DFT results

Calculations on antifluorite dirubidium selenide (Fm-3m, No. 225) with DFT (PBEsol) yield a volume per atom of 42.0 Å³ per atom. In experiments on it, the volume is 42.97 Å³/atom (diffraction).